Computed values

CrNbHfN<sub>3</sub> (Imm2, No. 44); r2SCAN; lattice constant a: 3.084 Å; lattice constant b: 4.416 Å; lattice constant c: 9.332 Å; density: 9.549 g/cm³; mean distance to the nearest neighbour: 2.145 Å; mean distance from Nb to its 6 nearest neighbours: 2.230 Å
Mg3NBi (Pm-3m); HSE06; calculated smallest direct gap: 1.452 eV
Ti4PtCu (Cmmm); optB86b-vdW; calculated band gap: 0.00 eV
BaY2O3 (C2/m); optPBE-vdW; density of states within about 0.4 eV of the Fermi level: 0.380 states/eV per atom
xenon difluoride (I4/mmm, No. 139), at 6 GPa; LDA (remark: without LO-TO splitting); top optical phonon: 511 cm⁻¹
half-Heusler titanium cobalt antimonide, -3% uniaxial strain along [110]; r2SCAN (remark: without LO-TO splitting); top optical phonon: 276 cm⁻¹ [expt.: unstrained TiCoSb (half-Heusler, F-43m): highest zone-centre phonon 264 cm⁻¹ (300 K, Raman spectroscopy)]
Pb2Sn2SSe3 (Pmm2), -1.5% uniaxial strain along [010]; PBEsol; energy relative to the unstrained cell: 2.827 meV/atom; uniaxial stress, positive in tension: -2.337 GPa
CuTaAl<sub>6</sub> (P4/mmm, No. 123); PBEsol; density of states within about 0.2 eV of the Fermi level: 0.523 states/eV per atom